Crystal; Space group; System; Functional; Result; experiment
ZrRbSF₃; Pmma; -; the Bethe-Salpeter equation (on r2SCAN's bands); "Eb^BSE (lowest singlet exciton) 0.846 eV; E(first bright exciton) − E(S1) 0.000 meV; E(first non-dark singlet) − E(S1) 0.000 meV; total oscillator strength density of the lowest-lying bright exciton 1.43 per nm³; f_osc (first bright exciton, optimal polarization) 4.3 per nm³; singlet–triplet exchange splitting of the lowest exciton 181.3 meV"; -
Pb₂Cs₂O₃; R3m; -; r2SCAN meta-GGA; heat of formation -1.4 eV per atom; -
CuLi₄Cl₃; Pm3̄m; -; HSE06 hybrid DFT; computed lowest direct bandgap 3.26 eV; -
Li11Cu7Sb2; P-3m1; -; r2SCAN meta-GGA; net spin moment 0.0 μB per atom; -
hexagonal palladium monotelluride; -; -; DFT (PBE); net spin moment 0.0 μB per atom; -
CuNaO; Cmme; -; HSE06 hybrid DFT; V/N 14 Å3/atom; CuNaO (I4/m): volume 15.31 Å³/atom (diffraction)
CaLi₂SiS₄; I4̄2m; temperature: 300; Boltzmann equation in PET-MAD, on a structure that the potential relaxed and DFT didn't; "ratio of coherences' conductivity κC to total lattice thermal conductivity at 300 K (Boltzmann equation, machine-learned force field) 10 %; fractional four-phonon scattering rate Γ4/Γ_tot of heat-carrying phonons at 300 K from the Boltzmann transport equation (BTE) using an ML interatomic potential 16 %; phonon mean free path at 50% cumulative lattice thermal conductivity at 300 K (BTE, machine-learning potential) 10.9 nm"; -
TlYGe2O7; C2; -; HSE06 hybrid DFT; computed bandgap energy 3.6 eV; -
Ni₂KPo₂; I4/mmm; -; r2SCAN meta-GGA; V/N 26 Å3/atom; -
CaGa2As2; R-3m; -; r2SCAN meta-GGA; "frequency of the lowest-lying optic mode at the zone centre 76 cm-1; highest Γ-point phonon frequency without LO–TO splitting 281 cm-1"; -
Au₃Pd₂Ca; P6/mmm; -; r2SCAN meta-GGA; net spin moment 0.0 μB per atom; -
LaIrC2; Amm2; -; DFT (PBEsol); "phonon-limited resistivity along the most conductive direction at 300 K 55.24 μΩ cm; resistivity anisotropy ρ_max/ρ_min 1.35; resistivity of a square wire of width 8 nm at 300 K 87.7 μΩ cm"; -